As4 Ni1 Pd3 Y4 (Pm, No. 6) / PBEsol / atomic volume: 18.2 Å³/atom
Al2 Fe1 Mn4 V1 (P4/mmm, No. 123) / PBEsol (remark: doubtful) / atomic volume: 11.6 Å³/atom
Mg3Au2Ge4 (C2/m) / HSE06 / atomic volume: 19.3 Å³/atom
Ni1 Ta4 V1 (Amm2, No. 38) / r²SCAN / atomic volume: 16.0 Å³/atom
Al1 Au2 Sc1 (Fm3̄m, No. 225) / PBEsol / atomic volume: 17.2 Å³/atom
Ti3Pd4In2 (P-3m1) / PBEsol / atomic volume: 16.1 Å³/atom
Cs1 K2 Pt2 Rb1 Te4 (C2, No. 5) / PBEsol / atomic volume: 33.9 Å³/atom
Sr3Au2Sn (P4/mmm) / PET-MAD-S 1.6 (machine-learned potential) / atomic volume: 29.2 Å³/atom
Pd8 Pt4 Ti1 Zr3 (I4/mmm, No. 139) / EAM (force field) / atomic volume: 16.8 Å³/atom
Fe2 O3 (R3̄c, No. 167) / PBEsol / atomic volume: 8.5 Å³/atom [experiment: Fe2 O3 (C2/c): volume = 10.07 Å³/atom (293 K, diffraction)]
TiPt3Si6 (P3m1) / r²SCAN / atomic volume: 16.1 Å³/atom
Hf1 Te4 (P4/mcc, No. 124) / optB88-vdW / atomic volume: 32.9 Å³/atom
Bi2 Cl1 S4 Sc1 (C2/m, No. 12) / PBEsol (remark: doubtful: it relaxed to a cell whose proportions differ from the given one's by over 8%) / atomic volume: 22.2 Å³/atom
Y4In2O9 (Cm) / r²SCAN / atomic volume: 13.3 Å³/atom
Al1 Co2 (I4/mcm, No. 140) / MACE-MPA-0 (machine-learned potential) / atomic volume: 12.1 Å³/atom
CaLa2Zn (P4mm) / PBEsol / atomic volume: 30.0 Å³/atom
NbMoAs2 (Pc) / PET-MAD-S 1.6 (machine-learned potential) / atomic volume: 16.9 Å³/atom
Bi1 Ga1 Ir2 Nb2 (I4̄2d, No. 122) / r²SCAN / atomic volume: 19.6 Å³/atom
anticotunnite Li₂S / PBEsol / atomic volume: 14.0 Å³/atom [experiment: Li2S (Fm-3m): volume = 15.62 Å³/atom (diffraction)]
Fr1 H1 O1 (Cmc2₁, No. 36) / HSE06 / atomic volume: 21.0 Å³/atom
Mg2 S1 Se1 (Fmm2, No. 42) / HSEsol / atomic volume: 30.2 Å³/atom
Co1 Ni5 Pd1 Pt1 (P4/mmm, No. 123) / r²SCAN / atomic volume: 11.9 Å³/atom
Co1 Fe1 In1 Ti1 (F4̄3m, No. 216) / PBEsol / atomic volume: 13.3 Å³/atom
SrAgGe3 (I4mm) / r²SCAN / atomic volume: 21.9 Å³/atom